First-principles data

Compound; Space group; System; Theory; Remark; Result; lab value
monoclinic HfS6Sn2; No. 12; sheet, 2-layer-thick film; DFT (r2SCAN); -; ionization potential (IP) 6.93 eV; -
cubic F6FeNb; No. 225; neutral Nb vacancy (VNb), 32 atoms per supercell; DFT (r2SCAN); -; "mean outward relaxation of the nearest neighbours around the defect 0.244 Å; max. displacement of host atoms 0.245 Å"; -
tetragonal BIr4Mg2Sc2(101) surface; No. 139; 9.4 Å thick film; hybrid DFT (HSE06); -; N(E) within ~0.2 eV of E_F 0.286 states/eV per atom; -
orthorhombic AsRu5Ta2(100) surface; No. 55; 5.4 Å thick film; hybrid DFT (HSE06); -; calculated band gap 0.00 eV; -
monoclinic Br4Cl2RuTl2(110) surface; No. 12; 5.7 Å thick film; hybrid DFT (HSE06); -; calculated band gap 1.36 eV; -
tetragonal Co3MoTi4(110) surface; No. 123; 6.4 Å thick film; EAM (force field); -; E_surf 1.72 J m⁻²; -
monoclinic Al8As4GaInSb6; No. 6; -; PET-MAD-S 1.6 (machine-learned potential); -; volume per atom 27.2 Å^3/atom; -
hexagonal N3RhSr3; No. 176; -; HISS; doubtful; calculated band gap 0.71 eV; -
rhombohedral Hg3MgTe4(11-20) surface; No. 160; 9.2 Å thick film; HSEsol; doubtful: it includes the strain energy of another functional's geometry; E_surf 0.23 J m⁻²; -
tetragonal FePd3; No. 139; -; DFT (r2SCAN); -; heat of formation -0.16 eV/atom; FePd3 (Pm-3m): formation enthalpy -63.99 kJ/mol (high-temperature direct synthesis calorimetry)
tetragonal Ba3Fe2O9Sn; No. 123; Zn atom occupying a Fe lattice site (ZnFe), substitution level 1/4; r2SCAN+rVV10; doubtful; spin polarisation near the Fermi level -12.56 %; -
tetragonal Be2GeP4Si; No. 82; -; OFR2; -; electron band mass 0.34 m_0; -
monoclinic Ba2SSe3Si; No. 11; -; SevenNet-l3i5 (machine-learned potential); -; "Voigt–Reuss–Hill shear modulus 6.54 GPa; Hill-averaged Young's modulus 17.43 GPa; ν_VRH 0.333"; -
monoclinic C5V6; No. 12; -; DFT (r2SCAN); -; "cell length a 5.089 Å; cell parameter along the b axis 8.781 Å; cell length c 5.066 Å"; -
tetragonal GaIn3P4(100) surface; No. 121; 14.4 Å thick film; r2SCAN+D3(BJ)-ATM; -; ionization potential (IP) 5.56 eV; -
MgZn2O3; C2221; (110) surface, 8.6 Å film; DFT (r2SCAN); -; conduction band minimum below the vacuum level 4.46 eV; -
trigonal AsGa2In2P3; No. 156; neutral In-on-P antisite defect (InP) (site 5 of 6), 48 atoms per supercell; hybrid DFT (HSE06); doubtful: the moment doesn't fit the electron count, so bands are partly filled on this k-mesh; "calculated highest occupied to lowest unoccupied eigenvalue gap 0.000 eV; cell spin magnetic moment 1 μB; largest on-site spin moment 0.169 μB"; -
rhombohedral Mg2STe; No. 160; -; DFT (r2SCAN); -; heat of formation -1.29 eV/atom; -
Sc3AlN2; P63/mmc; B substituting for N, 1 in 16; hybrid DFT (HSE06); -; N(E) within ~0.4 eV of E_F 0.259 states/eV per atom; -
ZrRuGe; Pnma; -; vdW-DF; doubtful: the average over energy may be far from the value at the Fermi level itself, and can even change the other way; N(E) within ~0.4 eV of E_F 0.515 states/eV per atom; -
cubic Pd3Rh; No. 221; neutral H in an interstitial position (H_i), supercell of 32 atoms, under palladium-rich conditions; SCAN+rVV10; doubtful: it includes the strain energy of another functional's geometry; formation enthalpy -0.05 eV; -
monoclinic N5Sn2Ti3(100) surface; No. 12; 5.0 Å thick film; DFT (r2SCAN); -; workfunction 3.78 eV; -
orthorhombic Al2Cu2FeIn2; No. 22; -; DFT-PBEsol; -; net magnetic moment μ 0.07 μ_B/atom; -
orthorhombic AgH4Tl3; No. 44; -; hybrid DFT (HSE06); -; median energy of optical excitations 3.696 eV; -